DFT results

At the r²SCAN+rVV10 level, rhombohedral NaHoS2 (0001) on top of tetragonal CuGaSe2 (101) shows a work of separation W_sep of 0.507 J m⁻², a minimum distance across the interface d_min of 2.27 angstrom and an interface dipole Δ of -2.08 eV.

At the r²SCAN+rVV10 with HSE06 band edges level, the tetragonal LaOF (001)/half-Heusler DyNiSb (100) interface (remark: 4f levels left out) shows a ΔEv (film relative to the substrate) of -4.10 eV and a ΔEc (film relative to the substrate) of 1.86 eV.

At the r²SCAN+rVV10 with HSE06 band edges level, trigonal CuScS2 (11-20) with a fcc Cu (111) overlayer (remark: this method failed a lab check: a barrier's change between two metals on one substrate) shows an electron barrier height of 0.653 eV and a hole barrier height of 1.20 eV.

At the r²SCAN+rVV10 with HSE06 band edges level, monolayer BiOCl on Ta(100) (remark: this method failed a lab check: a barrier's change between two contacts, against spectra) shows a hole barrier height of 4.17 eV.

At the r²SCAN with HSE06 band edges level, TaZn in contact with a-SiO2 (remark: a learned potential made the glass; doubtful) shows a hole barrier height of 5.24 eV.

According to r²SCAN+rVV10 with HSE06 band edges, Mo0.25W0.75Te2 on ZrS2 (remark: unreliable, as it has next to no gap) has a ΔEc (top layer relative to the bottom layer) of 1.18 eV.

According to r²SCAN+rVV10, tetragonal Ag2BaGeS4 (001) on top of cubic KCl (100) has a work of separation W_sep of 0.258 J m⁻², a minimum distance across the interface d_min of 3.08 angstrom and an interface dipole Δ of 0.989 eV.

According to r²SCAN+rVV10, hexagonal Ta4AlC3 (0001) on top of rhombohedral Sb (0001) has a work of separation W_sep of 1.87 J m⁻², a minimum distance across the interface d_min of 2.74 angstrom and a contact potential across the interface of 0.681 eV.

According to r²SCAN+rVV10 with HSE06 band edges, Fm-3m Al(100) on I-42d AgGaS2(110), fit 4 (remark: this method failed a lab check: a barrier's change between two metals on one substrate) has an electron barrier height of 0.561 eV and a hole barrier height of 1.71 eV.

At the r²SCAN+rVV10 level, Fm-3m Cu(111) on I41/amd Sn(100) shows a work of separation W_sep of 2.07 J m⁻², a minimum distance across the interface d_min of 2.58 angstrom and a contact potential across the interface of 0.916 eV.

According to r²SCAN+rVV10, fcc Al (111) on top of tetragonal Mn2Au (110) has a work of separation W_sep of 2.81 J m⁻², a minimum distance across the interface d_min of 2.69 angstrom and a contact potential across the interface of -0.678 eV.

At the HSE06 with r²SCAN's spin-orbit shift level, BiOCl on GeI2 shows a computed bandgap of the bottom layer of 2.66 eV and a computed bandgap of the top layer of 3.51 eV.

According to r²SCAN+rVV10 with HSE06 band edges, the tetragonal NaMgAs (001)/monoclinic HfS3 (001) interface has a ΔEv (film relative to the substrate) of 0.797 eV and a ΔEc (film relative to the substrate) of 0.615 eV.

According to r2SCAN, tetragonal SiO2 [I-42d] has an average volume per atom of 14.9 Å3/atom. Experimentally, SiO2 (P3221) has a volume of 12.57 Å³/atom (diffraction).

At the r²SCAN+rVV10 level, hexagonal V2AlC (0001) on top of hexagonal MoN (11-20) shows a work of separation W_sep of 5.18 J m⁻², a minimum distance across the interface d_min of 2.15 angstrom and a contact potential across the interface of 0.845 eV.

At the r²SCAN+rVV10 level, hexagonal MoS2 (0001) on top of tetragonal CuGaSe2 (101) shows a work of separation W_sep of 0.253 J m⁻², a minimum distance across the interface d_min of 2.28 angstrom and an interface dipole Δ of -0.294 eV.

At the r²SCAN+rVV10 level, foordite SnNb2O6 (100) on top of trigonal SiO2 (10-10) shows a minimum distance across the interface d_min of 1.64 angstrom and an interface dipole Δ of -2.70 eV.

According to r²SCAN+rVV10, monoclinic TaAs2 (20-1) on top of orthorhombic BaMgF4 (010) (remark: this method failed a lab check: work of separation) has a work of separation W_sep of 0.321 J m⁻².

According to r²SCAN+rVV10, perovskite YScO3 (100) on top of orthorhombic CaZrO3 (100), lattice match 2 has a work of separation W_sep of 3.12 J m⁻², a minimum distance across the interface d_min of 2.10 angstrom and an interface dipole Δ of 0.0463 eV.

At the r²SCAN+rVV10 level, tetragonal Cu2CdSnS4 (001) on top of cubic AlP (110), lattice match 2 shows a work of separation W_sep of 0.635 J m⁻², a minimum distance across the interface d_min of 2.12 angstrom and an interface dipole Δ of -0.00806 eV.

According to r²SCAN+rVV10 with HSE06 band edges, Fm-3m NbN(100) on P63/mmc WS2(0001) (remark: this method failed a lab check: a barrier's change between two metals on one substrate) has an electron barrier height of 0.339 eV and a hole barrier height of 1.16 eV.

At the r²SCAN+rVV10 level, hexagonal Zn (0001) on top of hexagonal BN (0001) shows a minimum distance across the interface d_min of 3.44 angstrom and an interface dipole Δ of 0.501 eV.

At the r²SCAN+rVV10 level, the 2D heterostructure MoO3/PbI2 (remark: unreliable, as it has next to no gap) shows a binding energy between the layers of 6.92 meV Å⁻², a vdW gap width of 3.18 angstrom and an interface dipole Δ of 0.449 eV.

At the r²SCAN+rVV10 level, Bi (0001)/Nb-terminated 211 MAX-type Nb2AlC (0001) shows a work of separation W_sep of 1.86 J m⁻², a work of adhesion (capped at twice the metal surface energy) of 0.622 J m⁻², a wetting angle θ of 0 ° and an interfacial spacing d of 2.47 angstrom.